revPBE run on Cs2MnH5F (I4mm) (remark: doubtful: it includes the strain energy of another functional's geometry) finished: formation energy from the elements = -0.49 eV atom⁻¹
LDA run on Rb2ClI (P4/mmm), Te substituting for Cl, 1 in 8 (remark: doubtful: it includes the strain energy of another functional's geometry) finished: substitution energy = 3.68 eV
PBE run on CrB-type CaSi(001) slab (Cmcm), 3.9 Å thin film finished: work function φ = 2.84 eV
HSE06@PBE run on gallium oxide Ga2O3 (R-3) finished: calculated energy gap = 3.97 eV [experiment: Ga2O3 (C2/m): band gap 4.9 eV (direct)]
r2SCAN run on cobalt copper silicide CoCuSi4 (R-3m), Ag_Cu, 1-in-4 replacement finished: DOS near E_F (about ±0.4 eV) = 0.256 states/eV per atom
PBEsol run on Ta2O5 (C2/m), neutral O vacancy (site 3 of 3), 28-atom cell, O-rich (remark: doubtful: it includes the strain energy of another functional's geometry) finished: defect formation energy = 5.90 eV
PBE run on CuInSSe (R3m), neutral Cu interstitial, 28-atom cell, from the pure elements finished: defect formation energy = 1.31 eV
PBE run on TiSiO4 (Cmmm), (100) surface, 15.7 Å film finished: avg. NN distance r_NN = 1.807 Å, vertical distance between the film's topmost and bottommost nuclei = 15.19 Å, minimum nearest-neighbour distance = 1.690 Å
LDA run on HfSTe (P-6m2), neutral Te-on-S antisite, 24-atom cell finished: DOS near E_F (about ±0.4 eV) = 0.558 states/eV per atom
r2SCAN run on LaScSi2O7 (C2), v_O⁰ (site 2 of 4), calculated in a cell of 33 atoms finished: mean outward displacement of first-shell atoms from the defect site = -0.233 Å, greatest distance moved by any host atom = 0.265 Å
PBEsol run on tantalum titanium silicide TaTi3Si4 (Pmmm), v_Si⁰ (site 1 of 2), calculated in a cell of 32 atoms finished: DOS near E_F (about ±0.4 eV) = 0.679 states/eV per atom
r2SCAN run on Hf3ZrO8 (Amm2), neutral O vacancy (site 1 of 6), 24-atom cell finished: greatest distance moved by any host atom = 0.130 Å
HSE06 run on Sb2Te3 (R-3m), 2D form, 3 layers thick finished: electron affinity χ = 4.29 eV
PBEsol run on hexagonal close-packed Mg (remark: doubtful: the k-mesh, or the interpolation on it, may be too coarse) finished: a-axis lattice constant = 3.189 Å, c-axis length = 5.108 Å [experiment: a = 3.209, c = 5.211 Å (hcp)]
PBE run on Na3HF2 (C2/m), (001) surface, 19.0 Å film finished: electron affinity χ = 0.75 eV
PBE run on ordered Sn0.125Si0.375Ge0.5 (Fmm2) finished: DOS near E_F (about ±0.4 eV) = 0.033 states/eV per atom, enthalpy of mixing ΔH_mix from the Pmma end members SnGe and SiGe = 22.20 meV/atom
PBE run on intermetallic LiCu3 (I4/mmm), v_Cu⁰ (site 2 of 2), calculated in a cell of 32 atoms finished: DOS near E_F (about ±0.4 eV) = 0.323 states/eV per atom
PBEsol run on CdPt3 (Pm-3m), In substituting for Cd, 1 in 8 finished: DOS near E_F (about ±0.4 eV) = 0.803 states/eV per atom
LDA run on SnSb2Te4 (R-3m) finished: volume per atom = 30.7 Å³ per atom [experiment: volume 31.94 Å³/atom (diffraction)]
r2SCAN run on SnPtS2Se2 (P3m1), Bi_Pt (site 2 of 2), x_Bi = 25% finished: calculated electronic gap between occupied and empty levels = 0.000 eV
SevenNet-l3i5 (machine-learned potential) run on MgInAlO4 (R3m), (11-20) surface, 5.0 Å film finished: specific surface energy = 1.20 J m-2
PBE+SOC run on WC-type NbN(11-20) slab (P-6m2), 8.8 Å thin film (remark: doubtful: it includes the strain energy of another functional's geometry) finished: specific surface energy = 3.03 J m-2
PET-MAD-S 1.6 (machine-learned potential) run on sodium copper selenide NaCuSe (P4/nmm), v_Cu⁰, 24-atom supercell, referenced to the pure elements finished: defect formation energy = -0.10 eV
LDA run on As4P3Br3, v_As⁰ (next to 4 P) in a sheet, calculated in a cell of 30 atoms (remark: doubtful) finished: work function φ = 4.54 eV
PBE+D3 run on indium aluminum phosphide InAl2P3 (P3m1), (11-20) facet, 7.9 Å thin film (remark: doubtful: it includes the strain energy of another functional's geometry) finished: specific surface energy = 0.92 J m-2
PBEsol run on ordered In0.125Ga0.875As (P1) finished: a-axis lattice constant = 7.766 Å, lattice parameter b = 8.055 Å, c-axis length = 12.54 Å
PBEsol run on intermetallic CoCuAl3 (P3m1) finished: volume per atom = 13.8 Å³ per atom
PBEsol run on Mo4GaS8 (F-43m), (001) surface, 14.5 Å film finished: specific surface energy = 0.53 J m-2
PBEsol run on intermetallic CoCu4(100) slab (C2/m), 7.3 Å thin film finished: DOS near E_F (about ±0.2 eV) = 0.879 states/eV per atom, degree of spin polarisation around E_F = -55.62 %, largest single-site spin moment (m_max) = 1.552 Bohr magnetons
rSCAN run on niobium arsenide NbAs2 (C2/m), (100) facet, 4.1 Å thin film finished: calculated energy gap = 0.00 eV [experiment: bulk NbAs2 (C2/m): band gap 0 eV (a metal, no gap)]
LDA run on MoSeTe (Pmn21) (remark: doubtful: it includes the strain energy of another functional's geometry) finished: formation energy from the elements = -0.42 eV atom⁻¹
PBE run on In3GaSbP3 (R3m) finished: mass per unit volume = 4.788 g/cm³, avg. NN distance r_NN = 2.529 Å, a-axis lattice constant = 8.490 Å, c-axis length = 10.48 Å, mean In–neighbor distance (4 nearest neighbors) = 2.647 Å, mean Ga–neighbor distance (4 nearest neighbors) = 2.499 Å